Co3Ni3Cd2N2 [Pmmm]
functional: revPBE
density of states within about 0.4 eV of the Fermi energy: 0.817 states/eV per atom
spin polarization around the Fermi energy: -41.64 %
highest spin moment of any atom: 1.063 μB

Ba2PCl [R-3m], (11-20) surface, 9.1 Å film
functional: DFT (PBEsol)
E_vac − E_CBM: 1.91 eV

cubic indium nitride(110), d_slab = 8.9 Å
functional: DFT (PBE)
E_surf: 1.28 J/m²

CHf₂NTi₂ [Pm, #6], Hf-site vanadium (next to 2 C and 1 N), 25% V doping
functional: DFT (PBEsol)
density of states within about 0.4 eV of the Fermi energy: 0.535 states/eV per atom

AsGa₃In₃Sb₅ [Cm, #8]
functional: optB88-vdW
remark: doubtful: it includes the strain energy of another functional's geometry
ΔE_f: -0.12 eV/atom

beta-yttrium disilicate, Yᵢ⁰, 33 atoms/cell
functional: HSE06+D3(BJ)-ATM
calculated largest energy gap near the Fermi level: 4.801 eV
calculated energy separation between the highest filled and lowest empty states: 0.590 eV
net spin magnetic moment per cell: 1 μB
highest spin moment of any atom: 0.070 μB

AsGaMo₆ [Pm3̄, #200]
functional: DFT (PBE)
density of states within about 0.4 eV of the Fermi energy: 0.521 states/eV per atom

Mo₃S₅Se₃W [Pm, #6], Bi_Se (next to 3 Mo), 1/6 substitution
functional: PET-OMat-S+D3(BJ) (machine-learned potential)
substitutional energy: 1.56 eV

ScAlO3 [R3c]
functional: SevenNet-0 (machine-learned potential)
G_H: 94.51 GPa
Hill Young's modulus E_H: 242.1 GPa
elastic stiffness coefficient c11: 352.6 GPa
elastic stiffness coefficient c12: 160.8 GPa
elastic stiffness coefficient c13: 106.5 GPa
elastic stiffness coefficient c33: 247.5 GPa
experiment: ScAlO3 (perovskite, Pnma): shear modulus = 140 GPa (isotropic aggregate)

SSb₂SeTe [P2/m, #10]
functional: hybrid DFT (HSE06)
calculated band gap: 0.71 eV

B5N2P2As [Cm], neutral B vacancy (site 2 of 5), 40-atom cell
functional: DFT (PBE)
calculated largest energy gap near the Fermi level: 0.743 eV
calculated energy separation between the highest filled and lowest empty states: 0.000 eV

ferroelectric orthorhombic zirconia
functional: DFT (PBEsol)
ΔE_f: -3.55 eV/atom
experiment: ZrO2 (monoclinic, P21/c): formation enthalpy = -261.5 kcal/mol (298 K)

monoclinic Cr₃Se₄(110) [C2/m, #12], d_slab = 3.5 Å
functional: DFT (PBE)
mean nearest-neighbour distance: 2.442 Å
slab thickness d between the centres of the outermost atoms: 2.348 Å
minimum distance between any two atoms: 2.424 Å

S₄VW [P6̄m2, #187], P_S (next to 3 W), 25% P doping
functional: PBE+D3(BJ)
density of states within about 0.4 eV of the Fermi energy: 0.628 states/eV per atom
spin polarization around the Fermi energy: -10.99 %
net spin magnetic moment per cell: 0.831 μB
highest spin moment of any atom: 0.722 μB

body-centered cubic tungsten(110), d_slab = 4.5 Å
functional: LDA+SOC
density of states within about 0.2 eV of the Fermi energy: 0.960 states/eV per atom

Ti2SiGe [C2/m]
functional: DFT (r2SCAN)
lattice parameter a: 5.746 Å
unit-cell parameter b: 7.532 Å
cell length c: 2.870 Å

zinc blende indium phosphide
functional: HSE06@PBE
calculated band gap: 1.36 eV
experiment: band gap = 1.34 eV (zinc blende, 300 K)

wurtzite mercury sulfide(101̄0) [P6₃mc, #186], d_slab = 7.2 Å
functional: WC
ionization potential (IP): 5.53 eV
experiment: HgS (phase not stated): ionisation energy = 5.9 eV (photoelectric threshold)

AlBi₂GaO₆ [R3, #146], Mg_Bi (site 1 of 2), 1/8 substitution
functional: DFT (LDA)
lattice parameter a: 5.351 Å
cell length c: 13.21 Å
⟨d_NN⟩ (dopant site, 6-fold coordination): 2.196 Å
relative change in mean atomic volume: -1.974 %

ordered W₀.₅Mo₀.₅(010) [Pmm2, #25], d_slab = 20.0 Å
functional: DFT (r2SCAN)
E_surf: 3.28 J/m²

monoclinic sodium nickel oxide
functional: SevenNet-0 (machine-learned potential)
volume: 10.2 Å³ per atom
experiment: volume = 9.98 Å³/atom (diffraction)

ordered ZnTe₀.₂₅S₀.₇₅ [P4̄3m, #215]
functional: Stillinger-Weber (force field)
ΔH_mix relative to ZnTe (F4̄3m) and ZnS (F4̄3m): 45.20 meV/atom

Sc2Ta2Al3 [Cmmm], neutral Ta-on-Al antisite, 28-atom cell
functional: optB88-vdW
density of states within about 0.4 eV of the Fermi energy: 0.665 states/eV per atom

sodium sulfide(010) [Pnma, #62], d_slab = 10.8 Å
functional: DFT (r2SCAN)
remark: doubtful: it includes the strain energy of another functional's geometry
E_surf: 0.49 J/m²

BGaP₂(112̄0) [R3m, #160], d_slab = 3.5 Å
functional: optB88-vdW
E_vac − E_CBM: 4.01 eV

GaIn₂P₂Sb [P3m1, #156]
functional: DFT (r2SCAN)
remark: doubtful: it includes the strain energy of another functional's geometry
ΔE_f: -0.26 eV/atom

ordered Al₀.₅Ga₁.₅O₃ [R3, #146]
functional: MACE-MPA-0 (machine-learned potential)
volume: 10.2 Å³ per atom

Al₄NSb₃ [P4̄3m, #215]
functional: DFT (r2SCAN)
ΔE_f: -0.23 eV/atom

dicobalt carbide(100) [Pnnm, #58], d_slab = 8.6 Å
functional: DFT (r2SCAN)
magnetic moment per atom: 0.41 μ_B/atom

LaNiSi(110) [I4₁md, #109], d_slab = 4.4 Å
functional: PET-OMAD-S (machine-learned potential)
E_surf: 1.03 J/m²

AlCu₄(0001) [R3̄m, #166], d_slab = 10.4 Å
functional: DFT (PBE)
E_surf: 1.31 J/m²

Ga4AsSb3 [P3m1], neutral As-on-Sb antisite (site 1 of 3), 32-atom cell
functional: DFT (PBE)
mean outward displacement of first-shell atoms from the defect site: -0.118 Å
maximum host-atom displacement Δr_max: 0.161 Å